Computed values

Au4Cu2Pd3Sn3 (P3m1) by r2SCAN => average volume per atom 19.5 A^3/atom
InGaSe2Te (R3m) by r²SCAN+D3(BJ) (remark: doubtful) => density of states within about 0.2 eV of the Fermi energy 0.187 states/eV per atom
rock-salt NaF (Fm-3m) by PBE => calculated electronic band gap 6.14 eV; vs observed: band gap 11.5 eV
FeV2C2 (Pnnm) by PBE => a-axis length 6.999 angstrom, unit-cell edge length b 8.674 angstrom, c lattice constant 2.952 angstrom
Ba2TiSnO6 (Amm2), -1% uniaxial strain along [001] by r2SCAN => average volume per atom 13.5 A^3/atom
TiMoCu6 (Pmm2) by r2SCAN => density of states within about 0.2 eV of the Fermi energy 0.384 states/eV per atom
SiO2 (P41212), pressurized to 4 GPa by rigid-ion Morse (force field) => average volume per atom 11.7 A^3/atom; vs observed: SiO2 (P41212) at ambient pressure: volume 14.11 Å³/atom (10 K, diffraction)
Mo2SeS3, sheet, -1.6% biaxial strain in its plane by HSE03 => calculated minimum vertical band gap 2.190 eV